Computed values

lead(II) chromate in Cmmm, (010) slab, 13.4 Å film / vdW-DF-cx / calculated band gap: 0.00 eV; vs lab value: bulk PbCrO4 (monazite, monoclinic P21/n, P21/c): band gap 2.3 eV (optical absorption)
WSSe in P-3m1, 2D form, 2 layers / vdW-DF-cx / calculated band gap: 1.03 eV; vs lab value: WSSe (P3m1): optical gap 1.9 eV (film, 1 layer, 0 K, photoluminescence)
K₂PtS₂ in Immm, (010) slab, 6.9 Å film / LDA / calculated band gap: 1.32 eV
Hf3Si2 in P4/mbm, (100) surface, 3.5 Å film / LDA / calculated band gap: 0.00 eV
ZrSnS2TeSe, sheet / GGA-PBEsol / calculated band gap: 0.00 eV
ScAgGe in P-62m, (10-10) slab, 9.8 Å film / r²SCAN / calculated band gap: 0.00 eV
trigonal tellurium, (0001) slab, 7.9 Å film / GGA-PBEsol / calculated band gap: 0.00 eV; vs lab value: bulk Te (P3121): band gap 0.34 eV (300 K)
Cd₃SSeTe in Imm2, (100) slab, 8.9 Å film / PBE0@PBE / calculated band gap: 2.55 eV
MgCdTe₂ in I-42d, (110) slab, 11.4 Å film / PBE0@PBE / calculated band gap: 3.33 eV
HfSn2GeO8 in P2/m / mBJ / calculated band gap: 3.34 eV
InGaS₂ in R3m, 2D form, 4 layers / HSE06@PBE / calculated band gap: 1.65 eV
Pb₄SSe₃ in P4/mmm, (110) slab, 9.1 Å film / HSE / calculated band gap: 1.26 eV